First-principles data

[Tersoff (force field)] SiO2 (P6322) (remark: without LO-TO splitting): highest-frequency Γ mode without LO–TO splitting = 1238 cm⁻¹; vs lab value: SiO2 (rutile (stishovite), P42/mnm): highest zone-centre phonon 967 cm⁻¹ (Raman scattering)
[DFT (PBEsol)] Hg3Bi (Fm-3m) (remark: without LO-TO splitting): highest-frequency Γ mode without LO–TO splitting = 60 cm⁻¹
[r2SCAN meta-GGA] LiScCo4Se8 (F-43m) (remark: without LO-TO splitting): highest-frequency Γ mode without LO–TO splitting = 336 cm⁻¹
[r²SCAN+D3(BJ)-ATM] SrHgPCl (Pmm2) (remark: without LO-TO splitting): highest-frequency Γ mode without LO–TO splitting = 355 cm⁻¹
[Stillinger-Weber (force field)] CdZnS2 (R3m), -0.5% biaxial strain in the (10-10) plane (remark: without LO-TO splitting): highest-frequency Γ mode without LO–TO splitting = 453 cm⁻¹
[PET-OMat-S (machine-learned potential)] SnSi5 (P3m1) (remark: without LO-TO splitting): highest-frequency Γ mode without LO–TO splitting = 478 cm⁻¹
[DFT (PBEsol)] CaIn2Si2 (P4mm) (remark: without LO-TO splitting): highest-frequency Γ mode without LO–TO splitting = 327 cm⁻¹
[Vashishta (force field)] InP (remark: without LO-TO splitting): highest-frequency Γ mode without LO–TO splitting = 320 cm⁻¹; vs lab value: highest zone-centre phonon 306.9 cm⁻¹ (zinc blende (B3), confocal micro-Raman)
[PET-OMat-S (machine-learned potential)] Sc2YN3 (P-3m1) (remark: without LO-TO splitting): highest-frequency Γ mode without LO–TO splitting = 606 cm⁻¹
[MACE-MPA-0 (machine-learned potential)] TaCrN2 (Pmm2) (remark: without LO-TO splitting): highest-frequency Γ mode without LO–TO splitting = 479 cm⁻¹
[DFT (PBEsol)] SrCdF4 (R-3m), at 4 GPa (remark: without LO-TO splitting): highest-frequency Γ mode without LO–TO splitting = 353 cm⁻¹
[DFT (PBE)] YAlN2 (R-3m) (remark: without LO-TO splitting): highest-frequency Γ mode without LO–TO splitting = 609 cm⁻¹
[DFT (PBEsol)] CdBr2, sheet (remark: without LO-TO splitting): highest-frequency Γ mode without LO–TO splitting = 178 cm⁻¹
[DFT (PBEsol)] LuIn2AlO6 (R3) (remark: without LO-TO splitting): highest-frequency Γ mode without LO–TO splitting = 628 cm⁻¹
[PET-MAD-S 1.6 (machine-learned potential)] GaAlBN3 (P3m1), at 7.5 GPa (remark: without LO-TO splitting): highest-frequency Γ mode without LO–TO splitting = 1142 cm⁻¹
[DFT (PBEsol)] Ba2CaTeO6 (Fm-3m), at 3 GPa (remark: without LO-TO splitting): highest-frequency Γ mode without LO–TO splitting = 756 cm⁻¹; vs lab value: Ba2CaTeO6 (Fm-3m) at ambient pressure: highest zone-centre phonon 748 cm⁻¹ (powder, Raman)
[DFT (PBE)] 3C-SiC (F-43m), -1% uniaxial strain along [001] (remark: without LO-TO splitting): highest-frequency Γ mode without LO–TO splitting = 780 cm⁻¹; vs lab value: unstrained SiC (3C (zinc blende), F-43m): highest zone-centre phonon 797.5 cm⁻¹ (292 K, FTIR reflectance)
[SevenNet-0 (machine-learned potential)] half-Heusler LuPtBi (F-43m) (remark: without LO-TO splitting): highest-frequency Γ mode without LO–TO splitting = 118 cm⁻¹
[PBE+D3(BJ)] GaS, nanosheet (remark: without LO-TO splitting): highest-frequency Γ mode without LO–TO splitting = 367 cm⁻¹
[EAM (force field)] WNi2Al (Fm-3m) (remark: without LO-TO splitting): highest-frequency Γ mode without LO–TO splitting = 284 cm⁻¹
[PBE+D3] HgSnCO (R3m), +5.4% shear strain between [1-100] and [0001] (remark: without LO-TO splitting): highest-frequency Γ mode without LO–TO splitting = 590 cm⁻¹
[PBE+D3(BJ)] Bi2OSCl2 (P-4m2) (remark: without LO-TO splitting): highest-frequency Γ mode without LO–TO splitting = 359 cm⁻¹
[Stillinger-Weber (force field)] CdHg2Zn3Te6 (Cm) (remark: without LO-TO splitting): highest-frequency Γ mode without LO–TO splitting = 269 cm⁻¹
[DFT (PBEsol)] zinc-blende HgSe (F-43m), +3% biaxial strain in the (001) plane (remark: without LO-TO splitting): highest-frequency Γ mode without LO–TO splitting = 125 cm⁻¹; vs lab value: unstrained HgSe (F-43m): highest zone-centre phonon 133 cm⁻¹ (90 K, Raman scattering)
[GFN1-xTB (tight binding)] ordered Ge0.375Si0.625 (Amm2), +4.5% biaxial strain in the (001) plane (remark: without LO-TO splitting): highest-frequency Γ mode without LO–TO splitting = 392 cm⁻¹
[DFT (PBE)] hexagonal FeS (P63/mmc), on the lattice of FeSe (remark: without LO-TO splitting): highest-frequency Γ mode without LO–TO splitting = 198 cm⁻¹
[DFT (PBEsol)] tetragonal PbTiO3, +3% biaxial strain in the (110) plane, other dimensions held (remark: without LO-TO splitting): highest-frequency Γ mode without LO–TO splitting = 698 cm⁻¹; vs lab value: unstrained PbTiO3 (tetragonal perovskite, P4mm): highest zone-centre phonon 626.8 cm⁻¹ (ceramic, 300 K, unpolarised Raman)
[rSCAN] ReO3-type WO3 (remark: without LO-TO splitting): highest-frequency Γ mode without LO–TO splitting = 588 cm⁻¹
[DFT-LDA] 2H-WSe2 (remark: without LO-TO splitting): highest-frequency Γ mode without LO–TO splitting = 309 cm⁻¹; vs lab value: highest zone-centre phonon 310 cm⁻¹ (resonant Raman scattering)
[DFT (PBEsol)] Ba2TiPbO6 (Amm2) (remark: without LO-TO splitting): highest-frequency Γ mode without LO–TO splitting = 682 cm⁻¹
[MACE-MPA-0 (machine-learned potential)] C, nanosheet, +1% uniaxial strain in its plane, at right angles to a shortest lattice vector (remark: without LO-TO splitting): highest-frequency Γ mode without LO–TO splitting = 1214 cm⁻¹
[r2SCAN meta-GGA] LiGa (Fd-3m) (remark: without LO-TO splitting): highest-frequency Γ mode without LO–TO splitting = 360 cm⁻¹